LDA run on strontium tantalum niobium oxide SrTaNb2O6 [Amm2, orthorhombic] finished: formation enthalpy = -2.7 eV per atom
PET-OMat-S (machine-learned potential) run on GaAlNP [Pmm2, orthorhombic] finished: B_0 = 111 GPa
PBE run on potassium bismuth tin oxide KBiSn2O6 [C2/m, monoclinic] finished: mean Sn-site bond distance (CN = 5) = 2.064 Å
PBE run on Sn2ZnSe3 [P-3m1] (remark: without LO-TO splitting) finished: highest phonon wavenumber at q = 0 (without LO–TO splitting) = 156 1/cm
LDA (VWN) run on D023 TiAl3 [I4/mmm] finished: near-Fermi-level density of states (DOS, window half-width ≈ 0.2 eV) = 0.352 states/eV per atom
PBE run on kesterite Cu2ZnSnSe4, +2% (001) biaxial strain finished: unit-cell edge length a = 5.885 Å, unit cell dimension c = 11.25 Å, calculated density = 5.344 g/cm3, mean nearest-neighbour distance = 2.482 Å, shortest center-to-vertex distance in the Zn coordination polyhedron = 2.510 Å, longest Zn bond length in the first coordination shell = 2.510 Å; vs observed: Cu2ZnSnSe4 (tetragonal, I-4): density = 5.671 g/cm³ (single crystal, grown by Bridgman method, X-ray density); unstrained Cu2ZnSnSe4 (I-4): a = 5.694, c = 11.353 Å (300 K, powder XRD)
r2SCAN run on glaserite-type K1.5Na0.5SeO4 [P-3m1, trigonal], uniaxial strain ∥ [1-100]: +3% finished: lowest optical phonon frequency at Γ (imaginary shown as negative) = 32.52 1/cm, average high-frequency dielectric constant = 2.410, n_∞ (orientational average) = 1.552
r2SCAN run on tin silicide SnSi11 [Cm, monoclinic], external pressure of 4 GPa finished: mean atomic volume = 22 A^3/atom
MACE-MPA-0 (machine-learned potential) run on Sn2Ge3Te5 [C2/m] finished: formation enthalpy = -0.2 eV per atom
PBE run on gallium aluminum phosphide Ga2AlP3 [P3m1, trigonal], -1% (11-20) biaxial strain finished: strain perpendicular to the (11-20) plane = 0.559 %
PBEsol run on Cu-Au-Al compound Cu2AuAl [Fm-3m, cubic] finished: lowest optical phonon frequency at Γ (imaginary shown as negative) = 153.7 1/cm
PBEsol+D3 run on magnesium tin oxide MgSnO2 [P4mm, tetragonal] finished: computed minimum direct energy gap = 1.854 eV
HSE06 run on half-Heusler LuNiBi [F-43m, cubic], -1% (001) biaxial strain (remark: doubtful: the run may have ended in a false, metastable or unconverged electronic or spin state) finished: computed minimum direct energy gap = 1.084 eV
PBE run on Cs4SnPCl3 [P-6m2, hexagonal] finished: mean atomic volume = 48 A^3/atom
PBE run on hafnium molybdenum nitride HfMoN2 [P-3m1, trigonal], +1% (11-20) biaxial strain finished: mean atomic volume = 11 A^3/atom
LAK run on Heusler MnCo2Si (remark: doubtful: it includes the strain energy of another functional's geometry) finished: formation enthalpy = -0.4 eV per atom; vs observed: formation enthalpy = -169 kJ/mol (at 298 K, by direct synthesis calorimetry)